BiScTe₃ in R3m was studied in r2SCAN+rVV10, where its κ_L along c at room temperature (r2SCAN-BTE) equals 0.97 W m⁻¹ K⁻¹, its mean free path above which phonons carry half of the heat at room temperature (Boltzmann transport, r²SCAN) equals 36.4 nm and its τ_4ph⁻¹/τ_tot⁻¹ for heat-carrying modes (r2SCAN-BTE, T = 300 K) equals 7.6 %.
Ca₂Pd₃O₈ in C2/m (temperature: 300) was studied in r2SCAN+rVV10, where its κ_L along c at room temperature (r2SCAN-BTE) equals 21.57 W m⁻¹ K⁻¹.
Within r²SCAN, AgCd₂AlS₄ in Pmn2₁ (temperature: 300) is found to have a κ_L along c at room temperature (r2SCAN-BTE) of 1.82 W m⁻¹ K⁻¹.
Zn₂SnSiN₄ in Pc (temperature: 300) was studied in r²SCAN, where its κ_L along c at room temperature (r2SCAN-BTE) equals 35.63 W m⁻¹ K⁻¹.
As measured, Cu2SiS3 (Cc) has a thermal conductivity of 1.2 W/(m K) (low-temperature allotrope, polycrystal, 298 K). Within r²SCAN, monoclinic Cu₂SiS₃ in Cc (temperature: 300) is found to have a κ_L along c at room temperature (r2SCAN-BTE) of 4.58 W m⁻¹ K⁻¹.
Within r2SCAN+rVV10, BiCuTe₂ in P3m1 (temperature: 300) is found to have a κ_L along c at room temperature (r2SCAN-BTE) of 1.12 W m⁻¹ K⁻¹.
ordered Ga₀.₂Al₀.₈Sb in R3m (temperature: 300) was studied in r²SCAN, where its κ_L along c at room temperature (r2SCAN-BTE) equals 28.82 W m⁻¹ K⁻¹.
Within r2SCAN+rVV10, ZnBe₃Te₄ in I4̄2m (temperature: 300) is found to have a κ_L along c at room temperature (r2SCAN-BTE) of 21.24 W m⁻¹ K⁻¹.
Ag₂MgSiTe₄ in I4̄ (temperature: 300) was studied in r²SCAN, where its κ_L along c at room temperature (r2SCAN-BTE) equals 1.02 W m⁻¹ K⁻¹.
Within r2SCAN+rVV10, CuMgInTe₃ in C222₁ (temperature: 300) is found to have a κ_L along c at room temperature (r2SCAN-BTE) of 7.08 W m⁻¹ K⁻¹.
Within r²SCAN, Al₂GeSe in Pna2₁ (temperature: 300) is found to have a κ_L along c at room temperature (r2SCAN-BTE) of 18.97 W m⁻¹ K⁻¹.
Within r²SCAN, ScB₃O₆ in Ibam (temperature: 300) is found to have a κ_L along c at room temperature (r2SCAN-BTE) of 9.75 W m⁻¹ K⁻¹.
Within r²SCAN, Zn₂PI in Pna2₁ (temperature: 300) is found to have a κ_L along c at room temperature (r2SCAN-BTE) of 0.82 W m⁻¹ K⁻¹ and a relative increase in r²SCAN κ_lat at room temperature on removing phonon-isotope scattering of 1.04 %.
wurtzite-derived beryllium silicon nitride (temperature: 300) was studied in r²SCAN, where its κ_L along c at room temperature (r2SCAN-BTE) equals 148.10 W m⁻¹ K⁻¹.
When Cu2ZnSnS4 (I-42m) is measured, the thermal conductivity is 3 W/(m K) (300 K, measured total conductivity of a poor electrical conductor). Within r²SCAN, stannite-type CZTS (temperature: 300) is found to have a κ_L along c at room temperature (r2SCAN-BTE) of 9.33 W m⁻¹ K⁻¹.
Within r2SCAN+rVV10, MgCd₂ZnSe₄ in I4̄2m (temperature: 300) is found to have a κ_L along c at room temperature (r2SCAN-BTE) of 5.22 W m⁻¹ K⁻¹.
Ba₅Bi₃O in Fmmm (temperature: 300) was studied in r²SCAN, where its κ_L along c at room temperature (r2SCAN-BTE) equals 0.50 W m⁻¹ K⁻¹.
CuAlSeS in Cc (temperature: 300) was studied in r²SCAN, where its κ_L along c at room temperature (r2SCAN-BTE) equals 6.58 W m⁻¹ K⁻¹.
In₂Ga₄O₉ in C2/m (temperature: 300) was studied in r²SCAN, where its κ_L along c at room temperature (r2SCAN-BTE) equals 11.27 W m⁻¹ K⁻¹.
Mg₃TeSe₂ in Cmc2₁ (temperature: 300) was studied in r2SCAN+rVV10, where its κ_L along c at room temperature (r2SCAN-BTE) equals 10.34 W m⁻¹ K⁻¹.
Within r2SCAN+rVV10, Bi₂MgTe₄ in R3̄m is found to have a κ_L along c at room temperature (r2SCAN-BTE) of 0.61 W m⁻¹ K⁻¹, a mean free path above which phonons carry half of the heat at room temperature (Boltzmann transport, r²SCAN) of 17.1 nm and a τ_4ph⁻¹/τ_tot⁻¹ for heat-carrying modes (r2SCAN-BTE, T = 300 K) of 9.2 %.
Within r²SCAN, Mg₃Se₂S in Cmc2₁ (temperature: 300) is found to have a κ_L along c at room temperature (r2SCAN-BTE) of 13.70 W m⁻¹ K⁻¹.
ZnAl2GeN4 in Pmn21 (temperature: 300) was studied in r²SCAN, where its κ_L along c at room temperature (r2SCAN-BTE) equals 75.19 W m⁻¹ K⁻¹.
CuGaSnS₄ in Imma (temperature: 300) was studied in r2SCAN+rVV10, where its κ_L along c at room temperature (r2SCAN-BTE) equals 5.43 W m⁻¹ K⁻¹.